Simulation summary

Q: What does optB88-vdW give for trigonal Mo$_4$Ta$_3$W$_2$ (P$\bar{3}$m1) (remark: doubtful: it includes the strain energy of another functional's geometry)?
A: The ΔH$_f$ is -0.1 eV per atom.

Task: estimate the PBEsol result for tetragonal GePt$_2$Pu$_2$ (P4/mbm) (remark: not the ground state).
Answer: average DOS within approximately ±0.2 eV of the Fermi level 2.779 states/eV per atom, spin polarisation in the vicinity of the Fermi level 85.99 %, shear modulus (VRH average) 32.95 GPa, Young's modulus (Voigt–Reuss–Hill average) 90.62 GPa, elastic tensor component C$_{11}$ 143.4 GPa and elastic tensor component C$_{12}$ 99.55 GPa

Task: estimate the PBEsol result for trigonal Cd$_2$Se$_2$TeZn (P3m1).
Answer: bulk modulus 52 GPa

Q: What does TASK give for monoclinic Cs$_4$NiPtSe$_4$ (Cm)?
A: The hole eff. mass (directional harmonic avg.) is 2.704 m0.

Task: estimate the LDA result for ScTi2B6 (P6/mmm) (on the lattice of ScV2B6).
Answer: average DOS within approximately ±0.4 eV of the Fermi level 0.189 states/eV per atom

Task: estimate the LDA result for tetragonal GdNiO$_2$ (P4/mmm).
Answer: average DOS within approximately ±0.2 eV of the Fermi level 0.434 states/eV per atom, mean magnitude of the group velocity on the Fermi surface 3.551 10⁵ m/s, spin polarisation in the vicinity of the Fermi level -28.33 % and largest on-site spin moment 6.809 μ_B

Task: estimate the CHGNet 0.3.0 (machine-learned potential) result for V2WN3 (P3) (+1% biaxial strain in the (0001) plane).
Answer: cell volume per atom 10 Å³/atom

Task: estimate the r2SCAN result for orthorhombic ordered KCuS$_{0.5}$Te$_{0.5}$ (Amm2).
Answer: ΔH$_f$ -0.8 eV per atom

Q: What does SevenNet-0 (machine-learned potential) give for cubic silicon diphosphide (Pa$\bar{3}$) (in the GeP$_2$ lattice)?
A: The bulk modulus is 54 GPa.
Experimentally, unstrained SiP2 (phase not stated) has a bulk modulus of 128.4 GPa (298 K).

Task: estimate the rev-vdW-DF2 result for SiSe2 (Ibam) (-1.5% uniaxial strain along [100]) (remark: doubtful: it relaxed to a cell whose proportions differ from the given one's by over 8%).
Answer: cell volume per atom 28 Å³/atom
In experiments on unstrained SiSe2 (Ibam), the volume is 28.28 Å³/atom (diffraction).

Q: What does r2SCAN give for MgCo2Si (Fm-3m)?
A: The ΔH$_f$ is -0.2 eV per atom.

Q: What does LDA give for MgCd2ZnTe4 (R3m) (R3m order with 10% unlike pairs) (remark: doubtful: it includes the strain energy of another functional's geometry)?
A: The energy per atom referenced to the R3m-ordered phase with 40% unlike pairs is 0.662 meV/atom.

Task: estimate the PBEsol result for Ba2FePtO6 (Fm-3m).
Answer: average DOS within approximately ±0.2 eV of the Fermi level 0.460 states/eV per atom, spin polarisation in the vicinity of the Fermi level -12.65 % and largest on-site spin moment 3.397 μ_B

Q: What does GW (G0W0@r2SCAN) give for Ca2PbO4 (I4/mmm)?
A: The theoretical band gap is 2.8 eV.
As measured, Ca2PbO4 (orthorhombic, Pbam) has a band gap of 2.94 eV (powder).

Q: What does BEEF-vdW give for TiRu2Ni (P4/mmm) (remark: without LO-TO splitting)?
A: The highest optical phonon frequency at Γ is 245 cm^-1.

Task: estimate the evGW0@r2SCAN result for tetragonal HgPbSe$_2$ (I$\bar{4}$2d).
Answer: theoretical E$_g$ (direct) 1.963 eV